First-principles data

| Crystal | Symmetry | System | observed | Functional | Average volume per atom [Å³ per atom] |
|---|---|---|---|---|---|
| VCo3 | Pm-3m | - | VCo3 (P6/mmm): volume = 11.21 Å³/atom (diffraction) | SOGGA | 10 |
| CuAcTeO<sub>6</sub> | P312, trigonal | - | - | SevenNet-l3i5 (machine-learned potential) | 14 |
| Cu<sub>4</sub>AgNi<sub>2</sub> | Imm2, orthorhombic | - | - | DFT-r2SCAN | 12 |
| ScLaCd<sub>6</sub> | P4/mmm, tetragonal | biaxially strained by -1.6% in the (001) plane | - | PET-OMAD-S (machine-learned potential) | 22 |